When CeGd₂In₃ (space group P4/mmm) is calculated with DFT-LDA, the electronic DOS in a window of about ±0.2 eV centered on the Fermi energy is 1.826 states/eV per atom, the electron spin polarization in an energy window around EF is 27.20 % and the largest local magnetic moment (spin contribution) is 7.080 μB.
We ran optB88-vdW on Li₂ZnBr₂I₂ (space group P1) (uniaxial strain ∥ [010]: +2%) and found that its calculated minimum direct energy gap is 3.312 eV.
We ran DFT (PBEsol) on Hf6CoSe2 (space group P-62m) and found that its formation energy is -0.68 eV/atom.
We ran DFT (PBEsol) on gallium antimonate (GaSbO₄) (space group Pnc2) and found that its calculated bandgap is 1.23 eV.
We ran DFT (r2SCAN) on manganese silicide (MnSi) (space group Pm-3m) and found that its electronic DOS in a window of about ±0.2 eV centered on the Fermi energy is 0.905 states/eV per atom, its mean Fermi velocity ⟨vF⟩ is 4.209 10⁵ m/s and its C12 is 189.7 GPa.
We ran DFT (r2SCAN) on TiAu₄ (space group Pnma) and found that its electronic DOS in a window of about ±0.4 eV centered on the Fermi energy is 0.425 states/eV per atom.
When ordered Cd₀.₆Zn₀.₄Te (space group Cm) (+1.6% biaxial strain parallel to (100), zero out-of-plane strain) is calculated with DFT (PBEsol), the total energy per atom referenced to zero strain is 4.625 meV atom⁻¹ and the average in-plane stress (tensile positive) is 1.542 GPa.
We ran DFT (r2SCAN) on CsPbCO₃H (space group P-6m2) and found that its calculated minimum direct energy gap is 1.527 eV.
We ran DFT (PBEsol) on In₃SiN (space group Cmcm) and found that its volume per atom is 18.8 Å^3/atom.
When LaHfP₂ (space group R-3m) is calculated with PET-MAD-S 1.6 (machine-learned potential), the formation energy is -1.57 eV/atom.
We ran hybrid DFT (HSE06) on GaB₄As₃PSb (space group P1) (-2% (100) biaxial strain) and found that its calculated bandgap is 1.37 eV.
When Ba4Zr3S10 (space group I4/mmm) (+3% uniaxial strain along [110]) is calculated with DFT (r2SCAN), the total energy per atom referenced to zero strain is 6.272 meV atom⁻¹ and the uniaxial stress (+ tensile, − compressive) is 2.517 GPa.
When manganese monoboride (MnB) (space group I4₁/amd) is calculated with PET-OMat-S (machine-learned potential), the incompressibility is 243 GPa.
We ran DFT (r2SCAN) on V₃SiO (space group Cmcm) and found that its formation energy is -1.09 eV/atom.
We ran DFT (r2SCAN) on ordered Zr₀.₅Ti₀.₅PdSi (space group I-4) and found that its volume per atom is 18.2 Å^3/atom.
When Al₂GeSe (space group I-42d) (-2.4% biaxial strain parallel to (001), zero out-of-plane strain) is calculated with DFT-LDA, the calculated bandgap is 0.99 eV.
When H4GeNCl3 (space group R3) is calculated with r²SCAN+rVV10, the incompressibility is 13 GPa.
We ran BEEF-vdW on Fe6InSi (space group R-3m) (remark: doubtful: it includes the strain energy of another functional's geometry) and found that its formation energy is 0.00 eV/atom.
We ran DFT (PBEsol) on PbZnSe₂ (space group C2/m) and found that its calculated bandgap is 0.00 eV.
When LaAg₃O₄ (space group Pm-3n) is calculated with hybrid DFT (HSE06), the volume per atom is 14.3 Å^3/atom.
When CuCr₅Se₈ (space group F-43m) is calculated with hybrid DFT (HSE06), the calculated bandgap is 0.00 eV.
We ran r²SCAN+D4 on C2As2F12N2Te4 (space group P21/c) (at 3 GPa) (remark: doubtful) and found that its hole effective mass (harmonic mean over directions) is 2.307 m_e.
We ran SevenNet-0 (machine-learned potential) on TiWInC (space group P6₃mc) and found that its incompressibility is 151 GPa.
When Zr6Cr (space group R-3) is calculated with PET-OMat-S (machine-learned potential), the formation energy is 0.14 eV/atom.
We ran EV93 on In3TiCu2O6 (space group C2/m) and found that its electronic DOS in a window of about ±0.4 eV centered on the Fermi energy is 0.209 states/eV per atom.
When WAlO₄ (space group Cmmm) is calculated with DFT (PBEsol), the volume per atom is 9.9 Å^3/atom. As measured, WAlO4 (C2/m) has a volume of 9.78 Å³/atom (diffraction).
When Cd2HgZn2Se5 (space group R3m) is calculated with SevenNet-l3i5 (machine-learned potential), the formation energy is -0.56 eV/atom.
We ran DFT (PBEsol) on RuCo₃Al₄ (space group P4/mmm) and found that its incompressibility is 199 GPa.
When CaLa₃Te₄ (space group Cmmm) (with the lattice vectors of SrLa₃Te₄) is calculated with DFT (PBEsol), the electronic DOS in a window of about ±0.2 eV centered on the Fermi energy is 0.593 states/eV per atom.
When In2AlBN4 (space group P-6m2) is calculated with vdW-DF3-opt1, the electronic DOS in a window of about ±0.2 eV centered on the Fermi energy is 0.040 states/eV per atom.
We ran PET-MAD-S 1.6+D3(BJ) (machine-learned potential) on ZrSn₂S₄Se₂ (space group C2/m) (+1.5% (001) biaxial strain) and found that its volume per atom is 24.5 Å^3/atom.
We ran DFT (PBEsol) on Fr₃CuAg₂Bi₂ (space group C2/m) and found that its me* is 0.17 m_e.